First-principles data

Pb2TiO6 (P321) by r²SCAN+rVV10 → formation energy from the elements -1.79 eV per atom
CaFeScO4 (Pnma) by r²SCAN+U → formation energy from the elements -2.97 eV per atom
BaFeNiP2 (I-4m2) by DFT-r2SCAN → formation energy from the elements -0.87 eV per atom
ScMnC2 (P63/mmc) by DFT-r2SCAN → formation energy from the elements -0.38 eV per atom
V6CoP (Pm-3) by DFT-r2SCAN → formation energy from the elements -0.38 eV per atom
SnSe (I4/m) by vdW-DF3-opt2 → formation energy from the elements -0.30 eV per atom [experiment: SnSe (Pnma): formation enthalpy -94.1 kJ/mol (298 K)]
YCuS2 (I-42d) by DFT-r2SCAN → formation energy from the elements -1.38 eV per atom
Li6Nb4Mn5H30 (I4) by DFT-r2SCAN → formation energy from the elements -0.21 eV per atom
MoAu5P4 (P4/mmm) by r²SCAN+rVV10 → formation energy from the elements -0.01 eV per atom
Al2IrO5 (C2/m) by DFT-r2SCAN → formation energy from the elements -2.29 eV per atom
GaHfSbO6 (P321) by r²SCAN+rVV10 → formation energy from the elements -2.48 eV per atom
HfTi2O5 (Cc) by r²SCAN+U → formation energy from the elements -3.39 eV per atom
FeO (I41/acd) by r²SCAN+U → formation energy from the elements -1.38 eV per atom [experiment: FeO (Fm-3m): formation enthalpy -272 kJ/mol (powder, tabulated thermochemical value)]
Ga2MoSe6 (P21/c) by r²SCAN+rVV10 → formation energy from the elements -0.59 eV per atom
Ca3La2As4 (Pnma), spin-paired calculation by DFT-r2SCAN → formation energy from the elements -1.48 eV per atom
Bi2FeO5 (P21) by r²SCAN+U → formation energy from the elements -1.33 eV per atom
Tl2Sb4Te (R-3m) by r²SCAN+rVV10 → formation energy from the elements -0.11 eV per atom
Ni2Sc2O5 (P21/c) by r²SCAN+U → formation energy from the elements -2.69 eV per atom
Sc3TiMnP5 (P3m1) by r²SCAN+rVV10 → formation energy from the elements -1.37 eV per atom
Bi2CdHfS6 (Pbcn), no spin by r²SCAN+rVV10 → formation energy from the elements -0.90 eV per atom
Rh40Be19Si21 (P4/mmm) by DFT-r2SCAN → formation energy from the elements -0.83 eV per atom
Rh2Zn2H (Cmce) by DFT-r2SCAN → formation energy from the elements -0.32 eV per atom
Li4GeS4 (Pnma) by r²SCANh → formation energy from the elements -1.23 eV per atom
Ti5Mn4Al (P4/mmm) by DFT-PBEsol → formation energy from the elements -0.29 eV per atom
Sc2GaO4 (Immm) by DFT-r2SCAN → formation energy from the elements -2.95 eV per atom
Ba3IrO5 (Pnma) by DFT-r2SCAN → formation energy from the elements -2.17 eV per atom
Ti2O3(NO3)2 (C2/m) by r²SCAN+U+rVV10 → formation energy from the elements -1.64 eV per atom
Ni3Si2 (P21/m) by DFT-r2SCAN → formation energy from the elements -0.48 eV per atom [experiment: Ni3Si2 (Cmc21): formation enthalpy -228 kJ/mol, or -0.472 eV/atom (thermochemical value of Oelsen and Samson-Himmelstjerna)]
Ti2Nb3C (P-1) by DFT-r2SCAN → formation energy from the elements -0.34 eV per atom
Ge2S4F (C2/c) by r²SCAN+rVV10 → formation energy from the elements -0.72 eV per atom
Ti2RuO (C2/m) by DFT-r2SCAN → formation energy from the elements -1.74 eV per atom
SrBe3O4 (P-62c) by r²SCANh → formation energy from the elements -3.00 eV per atom